Computed values

compound & symmetry & system & method & remark & result & lab value \\
\hline
Cu3GaTe4(210) surface & No. 31 & - & r2SCAN+rVV10 & - & E_surf 0.52 J/m^2 & - \\
2H-CuAlO2 & P63/mmc & - & DFT (r2SCAN) & - & r2SCAN high-frequency relative permittivity 5.25 & CuAlO2 (R-3m): electronic permittivity = 3.6 (single crystal, along c, refractive index from interference fringes) \\
KCuZrS3 & Cmcm & - & Boltzmann equation in r2SCAN & - & ratio of coherence conductivity κ_c to total lattice thermal conductivity κ_L at room temperature (BTE with the r2SCAN functional) 7.95 %; κ_ph anisotropy ratio (max/min, 300 K, r2SCAN-BTE) 4.90; minimum principal component of κ_ph(300 K) from the BTE at the r²SCAN level 0.82 W/m·K; mean relative spectral width of the phonon modes at room temperature from Boltzmann transport theory at the r²SCAN level 3.25 %; average lattice thermal conductivity at room temperature from the Boltzmann transport equation with r2SCAN 2.55 W/m·K & - \\
InAlS3 & No. 169 & - & hybrid DFT (HSE06) & - & theoretical minimum direct energy gap 3.53 eV; theoretical band gap including spin-orbit coupling 3.44 eV & - \\
AgScW2O8 & No. 12 & - & DFT (r2SCAN) & - & theoretical Kane energy at the minimum direct band gap 0.02 eV & - \\
hexagonal GeSb4Te7 & - & - & DFT (r2SCAN) & - & r2SCAN λ_ep at 0.05 e⁻/atom doping 1.27; logarithmic average phonon frequency ω_log at a doping of 0.05 electrons per atom in r2SCAN 6.3 meV; r2SCAN superconducting transition temperature from anisotropic theory with 0.05 added electrons per atom 7.9 K; r2SCAN superconducting transition temperature at a doping of 0.05 electrons per atom 7.9 K & - \\
HgTeO3 & No. 2 & - & HSE06, on the structure from r2SCANh & - & optical dielectric constant ε_∞ calculated with HSE06 4.35 & - \\
Cd2AsI & No. 33 & - & r2SCAN+rVV10 & - & lattice contribution to the thermal conductivity along a at room temperature (Boltzmann transport, r2SCAN functional) 0.39 W/m·K; r2SCAN lattice thermal conductivity κ_L in the b direction at room temperature from the phonon Boltzmann equation 0.51 W/m·K; c-axis phonon thermal conductivity κ_ph at room temperature (Boltzmann transport equation, r²SCAN meta-GGA) 0.50 W/m·K; phonon mean free path at 50% cumulative lattice thermal conductivity at room temperature (BTE, r2SCAN) 10.9 nm; average LTC at room temperature excluding isotope scattering, from r2SCAN Boltzmann transport calculations 0.47 W/m·K; four-phonon scattering fraction for heat-carrying modes at room temperature from the Boltzmann transport equation with r2SCAN 35.0 % & - \\
Hf5CuPb3(11-20) surface & No. 193 & - & DFT (r2SCAN) & - & E_surf 1.42 J/m^2 & - \\
alpha-CoV2O6 & - & - & r2SCAN+U & without scattering by spins & κ_L along a at room temperature (BTE, r2SCAN+U) 3.99 W/m·K; b-axis κ_L at room temperature from the phonon BTE with r2SCAN+U 6.73 W/m·K; lattice thermal conductivity along the c axis at room temperature (BTE, r2SCAN+U) 3.92 W/m·K; phonon thermal conductivity κ_ph in the direction where it is highest, from the Boltzmann equation with r2SCAN+U at room temperature 6.73 W/m·K; average κ_L at room temperature without isotope scattering (r2SCAN+U, phonon BTE) 4.65 W/m·K & - \\
Sr4SbI5 & No. 12 & - & AMSET without the carriers' screening of phonons (r2SCAN's bands fitted to HSE06's, with spin-orbit coupling) & - & AMSET-calculated hole mobility μ_h at 600 K 2 cm²/(V s); AMSET power factor S²σ at optimal hole doping at 600 K 1.8 μW/(cm K²); thermoelectric power from AMSET for 10¹⁹ holes/cm³ at 600 K 410 μV/K; dimensionless figure of merit at 600 K, optimized over hole concentration, for an assumed phonon thermal conductivity 0.10; second-best-axis μ_p at 600 K computed with AMSET 1 cm²/(V s); polar optical phonon scattering rate of holes in the pure crystal at 600 K 707.2 per ps & - \\
Y2Mo4O15 & No. 2 & NSP calculation & r2SCAN+U & - & formation energy from the elements -2.49 eV atom⁻¹ & - \\
AgMgGaSe3 & No. 122 & - & r2SCAN+rVV10 & - & net spin moment 0.00 μB per atom & - \\
Hf6Os7Al16 & Fm-3m & - & DFT (r2SCAN) & - & theoretical band-gap energy 0.00 eV & - \\
Gd2TiO5 & No. 62 & - & DFT (r2SCAN) & - & phonon mean free path at 50% cumulative lattice thermal conductivity at room temperature (BTE, r2SCAN) 71.9 nm; four-phonon scattering fraction for heat-carrying modes at room temperature from the Boltzmann transport equation with r2SCAN 3.4 % & - \\
Ga2SiSe & I-42d & temperature: 300 & hybrid DFT (HSE06) & - & component of the lattice thermal conductivity tensor along c at room temperature (DFT-HSE06, BTE) 9.96 W/m·K & - \\
Sc5GeS5 & No. 12 & - & isotropic Eliashberg theory in r2SCAN & - & isotropic Eliashberg T_c (r2SCAN, SOC-corrected where applicable) 0.0 K & - \\
Na3Cd11 & No. 71 & - & r2SCAN+rVV10 & - & calculated density 6.44 g/cm^3; energy above the convex hull of competing phases 45 meV per atom; cohesive energy 1.34 eV atom⁻¹; Fermi-level density of states 0.34 per eV per atom & - \\
BiSc6Se5 & No. 12 & - & DFT (r2SCAN) & - & electron-phonon resistivity at room temperature along the direction of highest conductivity 66.79 micro-ohm cm & - \\
LaSc4Te6 & No. 63 & gap: HSE06 & an index that was given by hand & with an index that was given by hand & mask-induced best-focus difference between two pitches 11.0 nm; thickness giving an optical density (OD) of 3 at a wavelength of 193 nm 56 nm; dense-line contrast of the mask 93.3 %; refractive index n of the film at 193 nm 1.23; k_film(193 nm) 1.98 & - \\
Na2CdTeS & No. 46 & - & DFT (r2SCAN) & - & net spin moment 0.00 μB per atom & - \\
Sc3Ge & No. 221 & - & DFT (r2SCAN) & - & net spin moment 0.66 μB per atom & - \\
MgZrBi & P4/nmm & - & r2SCAN, for the best-conducting or the mean polarisation & above a zero of ε1 at 0.90 eV that is too damped to count & lowest plasmon energy (best-conducting or mean polarization) 14.91 eV & - \\
In5P3S3 & No. 8 & temperature: 300 & derived from AMSET without the carriers' screening of phonons (r2SCAN's bands fitted to HSE06's, with spin-orbit coupling), and from the phonons' Boltzmann equation (r2SCAN) & - & peak n-type ZT at 900 K with the lattice thermal conductivity scaled from 300 K 0.162 & - \\